We ran GGA-PBEsol on TiCrTc₂ [Fm3̄m, #225] and found that its calculated bandgap is 0.00 eV.
We ran HSE06+D3 on In₂Al₃BiSb₄ [R3m, #160] and found that its calculated bandgap is 1.07 eV.
When KCu₂VTe₄ [Ama2, #40] is calculated with HSE, the calculated bandgap is 1.05 eV.
We ran HSE on Ca₂Pt₃O₈ [R3̄m, #166] and found that its calculated bandgap is 2.91 eV.
When Bi₂PtAuO₇ [Imma, #74] is calculated with r²SCAN, the calculated bandgap is 0.00 eV.
When Na₂S₃ [Cm, #8] is calculated with DD-r2SCANH, the calculated bandgap is 3.35 eV.
When GeSbTe [Pnna, #52] is calculated with HSE06+D3, the calculated bandgap is 0.62 eV.
We ran r²SCAN on BaSr₃Zn₄Sn₁₉ [R3m, #160] and found that its calculated bandgap is 0.08 eV.
We ran r2SCAN+U on Li3Ag4Fe2Cr3O16 [Cm] and found that its calculated bandgap is 0.59 eV.
When HfGe₃O₈ [C2/m, #12] is calculated with HSE, the calculated bandgap is 3.98 eV.
When Y2Te3 [Immm] is calculated with HSE06+D3, the calculated bandgap is 0.90 eV.
We ran HSE on GeMoO₄ [Cmmm, #65] and found that its calculated bandgap is 1.44 eV.
We ran HSE on Cr₄Ga [R3̄m, #166] and found that its calculated bandgap is 0.20 eV.
When Zn₃Ge₂Te₅ [Cm, #8] is calculated with HSE, the calculated bandgap is 1.30 eV.
When NaHgCdInTe₄ [I4̄, #82] is calculated with HSE, the calculated bandgap is 1.13 eV.
We ran HSE on CsAgSiTe₃ [P222₁, #17] and found that its calculated bandgap is 1.68 eV.
When HfSnSe4 [P2/m] is calculated with HSE06+D3, the calculated bandgap is 0.00 eV.
When Rb₁₂Th₆Se₁₉ [Cm, #8] is calculated with HSE, the calculated bandgap is 2.97 eV.
When (B₂P₃H₁₂)(BF₄) [P1, #1] is calculated with HSE, the calculated bandgap is 7.24 eV.
When Mg2Ni3Ge [R-3m] is calculated with r2SCAN+rVV10, the calculated bandgap is 0.00 eV.
When rock-salt CaTe [Fm3̄m, #225] is calculated with DD-r2SCANH with spin-orbit coupling, the calculated bandgap is 2.54 eV. In experiments on it, the optical gap is 4.1 eV.
When Li2Nb5Pd [Cmmm] is calculated with r²SCAN, the calculated bandgap is 0.00 eV.
When Ba₂SrWO₆ [P2₁/c, #14] is calculated with HSE, the calculated bandgap is 4.45 eV.
When In2Te3 [P63mc] is calculated with optB86b-vdW, the calculated bandgap is 0.00 eV. Experiment gives In2Te3 (F-43m) a band gap of 1.0 eV (298 K).